When ScAlCO (space group P63mc) (-1.6% uniaxial strain along [1-100]) is calculated with PET-MAD-S 1.6 (machine-learned potential), the lattice thermal conductivity at 300 K, averaged over x, y and z is 27.17 W/(m K), the κL (⊥ c, 300 K) is 28.94 W/(m K), the c-axis lattice thermal conductivity at 300 K is 23.64 W/(m K) and the orientation-averaged phonon thermal conductivity at 300 K for isotopically pure material is 27.20 W/(m K).
We ran PET-OMat-S (machine-learned potential) on rhombohedral Al₂In₃N₅ (space group R3m, No. 160) and found that its lattice thermal conductivity at 300 K, averaged over x, y and z is 42.77 W/(m K), its κL (⊥ c, 300 K) is 53.08 W/(m K) and its orientation-averaged phonon thermal conductivity at 300 K for isotopically pure material is 43.05 W/(m K).
We ran PET-OMat-S (machine-learned potential) on tetragonal B₂NP (space group P4̄m2, No. 115) (+1% equibiaxial strain in (001)) and found that its lattice thermal conductivity at 300 K, averaged over x, y and z is 68.45 W/(m K), its κL (⊥ c, 300 K) is 71.02 W/(m K), its c-axis lattice thermal conductivity at 300 K is 63.30 W/(m K) and its orientation-averaged phonon thermal conductivity at 300 K for isotopically pure material is 71.55 W/(m K).
We ran r2SCAN meta-GGA on orthorhombic Mg₂O₃Zn (space group Immm, No. 71) (8 GPa) and found that its lattice thermal conductivity at 300 K, averaged over x, y and z is 27.95 W/(m K) and its orientation-averaged phonon thermal conductivity at 300 K for isotopically pure material is 28.96 W/(m K).
When zinc-blende CdSe (space group F-43m) is calculated with PET-MAD-S 1.6 (machine-learned potential), the lattice thermal conductivity at 300 K, averaged over x, y and z is 9.302 W/(m K) and the orientation-averaged phonon thermal conductivity at 300 K for isotopically pure material is 9.616 W/(m K). Experiment gives CdSe (P63mc) a thermal conductivity of 9 W/(m K) (295 K).
When wurtzite BeO is calculated with PET-OMAD-S (machine-learned potential), the lattice thermal conductivity at 300 K, averaged over x, y and z is 338.4 W/(m K), the κL (⊥ c, 300 K) is 344.3 W/(m K), the c-axis lattice thermal conductivity at 300 K is 326.4 W/(m K) and the orientation-averaged phonon thermal conductivity at 300 K for isotopically pure material is 345.0 W/(m K). Measurements on it find a thermal conductivity of 250 W/(m K) (wurtzite, ceramic), a thermal conductivity of 370 W/(m K) (bromellite, in the basal plane) and a thermal conductivity of 272 W/(m K) (alpha, 300 K).
We ran PET-OMAD-S (machine-learned potential) on wurtzite GaAs (space group P63mc) and found that its lattice thermal conductivity at 300 K, averaged over x, y and z is 27.82 W/(m K), its κL (⊥ c, 300 K) is 28.17 W/(m K), its c-axis lattice thermal conductivity at 300 K is 27.13 W/(m K) and its orientation-averaged phonon thermal conductivity at 300 K for isotopically pure material is 28.26 W/(m K). Experimentally, GaAs (F-43m) has a thermal conductivity of 0.46 W/(cm K) (high resistivity) and a thermal conductivity of 46 W/(m K) (typical value).
We ran r2SCAN meta-GGA on cubic PtS₂ (space group Fd3̄m, No. 227) (remark: doubtful) and found that its lattice thermal conductivity at 300 K, averaged over x, y and z is 41.64 W/(m K) and its orientation-averaged phonon thermal conductivity at 300 K for isotopically pure material is 42.53 W/(m K). Experimentally, PtS2 (P-3m1) has a thermal conductivity of 85.6 W/(m K) (film, 4 nm, in the basal plane, 295 K, optothermal Raman).
We ran PET-OMat-S (machine-learned potential) on InSb (-1.2% strain applied along the [001] axis) and found that its lattice thermal conductivity at 300 K, averaged over x, y and z is 11.24 W/(m K), its κL (⊥ c, 300 K) is 11.30 W/(m K), its c-axis lattice thermal conductivity at 300 K is 11.13 W/(m K) and its orientation-averaged phonon thermal conductivity at 300 K for isotopically pure material is 11.30 W/(m K). When unstrained InSb (F-43m) is measured, the thermal conductivity is 16 W/(m K) (300 K, lattice part). When unstrained InSb (cubic, F-43m) is measured, the thermal conductivity is 0.17 W/(cm K), or 17 W/(m K) (300 K). When unstrained InSb (sphalerite, F-43m) is measured, the thermal conductivity is 16 W/(m K) (300 K).
We ran PET-OMat-S (machine-learned potential) on cubic Ba₂O₆SnTi (space group Fm3̄m, No. 225) (6 GPa) and found that its lattice thermal conductivity at 300 K, averaged over x, y and z is 7.929 W/(m K) and its orientation-averaged phonon thermal conductivity at 300 K for isotopically pure material is 8.026 W/(m K).
We ran PET-OMat-S (machine-learned potential) on rhombohedral B₂PSb (space group R3m, No. 160) and found that its lattice thermal conductivity at 300 K, averaged over x, y and z is 134.0 W/(m K), its κL (⊥ c, 300 K) is 142.6 W/(m K), its c-axis lattice thermal conductivity at 300 K is 116.9 W/(m K) and its orientation-averaged phonon thermal conductivity at 300 K for isotopically pure material is 156.7 W/(m K).
When trigonal Cu₂InO₄Sc (space group P3̄m1, No. 164) (1/1 SL) is calculated with DFT (PBEsol), the lattice thermal conductivity at 300 K, averaged over x, y and z is 18.49 W/(m K), the κL (⊥ c, 300 K) is 17.88 W/(m K), the c-axis lattice thermal conductivity at 300 K is 19.73 W/(m K) and the orientation-averaged phonon thermal conductivity at 300 K for isotopically pure material is 18.85 W/(m K).
We ran PET-OMat-S (machine-learned potential) on trigonal CdMg₂O₃ (space group P3̄m1, No. 164) (4 GPa) and found that its lattice thermal conductivity at 300 K, averaged over x, y and z is 9.381 W/(m K), its κL (⊥ c, 300 K) is 10.44 W/(m K), its c-axis lattice thermal conductivity at 300 K is 7.264 W/(m K) and its orientation-averaged phonon thermal conductivity at 300 K for isotopically pure material is 9.679 W/(m K).
We ran PET-OMat-S+D3(BJ) (machine-learned potential) on γ-InSe (space group R3m, No. 160) (-1% equibiaxial strain in (0001)) and found that its lattice thermal conductivity at 300 K, averaged over x, y and z is 6.940 W/(m K), its κL (⊥ c, 300 K) is 9.706 W/(m K), its c-axis lattice thermal conductivity at 300 K is 1.410 W/(m K) and its orientation-averaged phonon thermal conductivity at 300 K for isotopically pure material is 7.069 W/(m K). When unstrained InSe (R3m) is measured, the thermal conductivity is 8.5 W/(m K) (in the basal plane, 295 K, beam-offset time-domain thermoreflectance). When unstrained InSe (γ, R3m) is measured, the thermal conductivity is 8.5 W/(m K) (in the basal plane) and the thermal conductivity is 0.76 W/(m K) (along c).
We ran PET-OMat-S (machine-learned potential) on monoclinic GeSi₃ (space group P2/m, No. 10) and found that its lattice thermal conductivity at 300 K, averaged over x, y and z is 55.08 W/(m K) and its orientation-averaged phonon thermal conductivity at 300 K for isotopically pure material is 61.61 W/(m K). As measured, Si0.75Ge0.25 (alloy, amorphous) has a thermal conductivity of 0.76 W/(m K) (298 K, sputtered film, out-of-plane).
When trigonal Al₂GaSb₃ (space group P3m1, No. 156) is calculated with PET-OMAD-S (machine-learned potential), the lattice thermal conductivity at 300 K, averaged over x, y and z is 29.92 W/(m K), the κL (⊥ c, 300 K) is 30.73 W/(m K), the c-axis lattice thermal conductivity at 300 K is 28.31 W/(m K) and the orientation-averaged phonon thermal conductivity at 300 K for isotopically pure material is 30.46 W/(m K).